LDA predicts that a 2D sheet of rhombohedral SbSeCl in R-3m (3 monolayers) has a calculated band gap of 0.8 eV.
r2SCAN predicts that monoclinic Ca3Y3P3TeS2 in Cm has a calculated band gap of 0.9 eV.
r2SCAN predicts that cubic K4Ba4Hg4BiSb3 in P-43m (remark: doubtful: the k-points may have missed a band edge, or a crossing of bands) has a calculated band gap of 1.1 eV.
r2SCAN predicts that the (001) orthorhombic K2Ag2GeS4 surface in Fddd (15.5 Å thick) has a calculated band gap of 2.4 eV.
r2SCAN predicts that the (010) orthorhombic SrMgSn surface in Pnma (4.9 Å thick) has a calculated band gap of 0.0 eV.
HISS predicts that the (001) orthorhombic KGaH2 surface in Cmcm (9.0 Å thick) has a calculated band gap of 0.8 eV.
r2SCAN predicts that the (100) surface of Cu2SiS3 in Cmc21 (5.4 Å film) has a calculated band gap of 1.7 eV. In experiments on bulk Cu2SiS3 (Cc), the band gap is 2.56 eV (powder).
HSEsol predicts that rhombohedral VB3 in R-3m has a calculated band gap of 0.0 eV.
WC predicts that the (100) surface of CuGa2AsTe2 in I-4m2 (10.4 Å film) (remark: doubtful: the gap is so narrow that the bands may be crossed or inverted) has a calculated band gap of 0.0 eV.
rVV10 predicts that monoclinic NbW2S3Se3 in Cm has a calculated band gap of 0.0 eV.
r2SCAN gives a slab model of the (100) surface of TlInSe (approximately 11 Å thick, indexed in the unit cell of the ordered structure) (remark: doubtful: so small a gap may close between the k-points) a calculated band gap of 0.1 eV.
HSE12s+SOC predicts that the (100) tetragonal ScAsTe surface in P4/nmm (7.8 Å thick) has a calculated band gap of 0.0 eV.